Computed values

MgIn2S4 [Imma] was studied in vdW-DF3-opt2, where its enthalpy of formation equals -0.89 eV/atom.

Within revPBE, YCd4O(BO3)3 [Cm, monoclinic] is found to have an atomic volume of 12.7 Å³/atom. Experimentally, it has a volume of 11.94 Å³/atom (293 K, diffraction).

alpha-quartz germanium dioxide was studied in r2SCAN+D3, where its atomic volume equals 13.3 Å³/atom. Measurements on GeO2 (P3121) find a volume of 13.53 Å³/atom (diffraction).

Within r2SCAN+D4, indium nitride is found to have a longitudinal sound speed of 5.62 km s⁻¹, a transverse sound velocity of 2.86 km s⁻¹ and a Debye temperature θD of 383 K. As measured, it has a Debye temperature of 660 K (298 K).

Within vdW-DF2, MAX-phase Ti2GeC is found to have an incompressibility of 130 GPa. In the lab, it shows a bulk modulus of 211 GPa (298 K, compression).

tetragonal Ru2Ge3 was studied in r2SCANh, where its lattice parameter along the a axis equals 5.713 Å and its unit-cell parameter c equals 9.238 Å. Experiment gives Ru2Ge3 (P-4c2) a = 5.709 Å (tetragonal Ru2Si3 type, x-ray diffraction).

Within RPBE, A15 niobium-tin [Pm-3n, cubic] is found to have an enthalpy of formation of -0.15 eV/atom. As measured, NbSn0.3333 (alloy, Pm-3n) has a formation enthalpy of -21.59 kJ/mol (298 K, Knudsen effusion mass spectrometry at high temperature).

monoclinic tungsten dioxide was studied in PBE0, where its enthalpy of formation equals -1.89 eV/atom. Experiment gives it a formation enthalpy of -589.6 kJ/mol (298 K, Kubaschewski thermochemical tables).

Within DFT (PBE), Th3Si2 [P4/mbm, tetragonal] is found to have an enthalpy of formation of -0.66 eV/atom. Experimentally, it has a formation enthalpy of -279.6 kJ/mol, or -0.5796 eV/atom (298 K).

Li2PbGeS4 [I-42m, tetragonal] was studied in B3LYP, where its atomic volume equals 22.1 Å³/atom.

scheelite YLF was studied in r2SCANh, where its calculated smallest direct gap equals 10.04 eV. As measured, it has a band gap of 10.3 eV (scheelite, single crystal).

β-manganese monoboride was studied in revPBE, where its magnetic moment equals 0.95 μ_B/atom. Experimentally, it has a saturation moment per atom of 0.96 μB (extrapolated to 0 K).